TaMo3C4 [Cmmm] (on the lattice of TaNb3C4) was studied in vdW-DF-cx, where its average DOS within approximately ±0.2 eV of the Fermi level equals 0.605 states/eV per atom.
ordered HfS0.5SeTe0.5 [Cm] was studied in r2SCAN+rVV10 (remark: doubtful), where its average DOS within approximately ±0.2 eV of the Fermi level equals 0.047 states/eV per atom.
Within DFT (LDA), ordered CdS0.5Se0.5 [P4/mmm] (remark: doubtful) is found to have an average DOS within approximately ±0.2 eV of the Fermi level of 0.139 states/eV per atom.
Within DFT-r2SCAN, a 2D sheet of TaHf3S3Se5 (in-plane εxx = εyy = +1%) is found to have an average DOS within approximately ±0.2 eV of the Fermi level of 0.288 states/eV per atom.
Within r2SCAN+D3(BJ), GeSiSb2Cl2 [Pmm2] (on the lattice of GeSiBi2Cl2) is found to have an average DOS within approximately ±0.2 eV of the Fermi level of 0.343 states/eV per atom.
Within AM05, LuCoNiO4 (lutetium cobalt nickel oxide) [R3m] is found to have an average DOS within approximately ±0.2 eV of the Fermi level of 0.620 states/eV per atom, a spin polarization near EF of -76.52 % and a maximum local spin moment of 1.457 Bohr magnetons.
Within DFT (LDA), GeSSe [P3m1] (ε_[11-20] = -1%, uniaxial) is found to have an average DOS within approximately ±0.2 eV of the Fermi level of 0.209 states/eV per atom, a strain energy per atom of 0.658 meV/atom and a uniaxial stress (tension positive) of -1.096 GPa.
When ZnY (Pm-3m) is measured, the C11 is 99.7 GPa (single crystal, single-crystal measurement), the C12 is 46.5 GPa (single crystal, single-crystal measurement) and the C44 is 47.3 GPa (single crystal, single-crystal measurement). B2 ZnY was studied in DFT-PBEsol, where its average DOS within approximately ±0.2 eV of the Fermi level equals 1.161 states/eV per atom, its VRH shear modulus G equals 34.41 GPa, its polycrystalline Young's modulus (Hill) equals 87.91 GPa, its stiffness matrix element C11 equals 94.86 GPa, its stiffness matrix element C12 equals 51.28 GPa and its stiffness matrix element C44 equals 46.74 GPa.
A sheet of Ti2SSe3 was studied in DFT-PBEsol, where its average DOS within approximately ±0.2 eV of the Fermi level equals 0.254 states/eV per atom.
CaPd2Ge2 (calcium palladium germanide) [I4/mmm] (at 8 GPa) was studied in DFT-r2SCAN, where its average DOS within approximately ±0.2 eV of the Fermi level equals 0.497 states/eV per atom.
SnPtTe4 (tin platinum telluride) [P2/m] was studied in rev-vdW-DF2, where its average DOS within approximately ±0.2 eV of the Fermi level equals 0.420 states/eV per atom.
VNbCN [P3m1] (+3% biaxial strain in the (0001) plane) was studied in DFT (LDA), where its average DOS within approximately ±0.2 eV of the Fermi level equals 0.595 states/eV per atom, its average Fermi velocity equals 3.525 10⁵ m/s, its strain energy per atom equals 34.97 meV/atom and its ⟨σ∥⟩ (tension positive) equals 18.64 GPa.
MoPdGe [P-62m] (+3% biaxial strain in the (10-10) plane) was studied in RPBE, where its average DOS within approximately ±0.2 eV of the Fermi level equals 0.848 states/eV per atom.
When unstrained BiFeO3 (rhombohedrally distorted perovskite, R3c) is measured, the ordered moment is 4.11 μB (single crystal, for Fe). BiFeO3 [R3c] (-1% biaxial strain in the (0001) plane) was studied in revTPSS (remark: not the ground state), where its average DOS within approximately ±0.2 eV of the Fermi level equals 0.542 states/eV per atom, its spin polarization near EF equals -59.75 % and its maximum local spin moment equals 2.898 Bohr magnetons.
Within DFT-PBEsol, ordered Nb0.5Ta0.5 [P4/mmm] is found to have an average DOS within approximately ±0.2 eV of the Fermi level of 1.201 states/eV per atom.
TaMoSe4 (tantalum molybdenum selenide) [P-6m2] was studied in DFT-r2SCAN, where its average DOS within approximately ±0.2 eV of the Fermi level equals 0.414 states/eV per atom.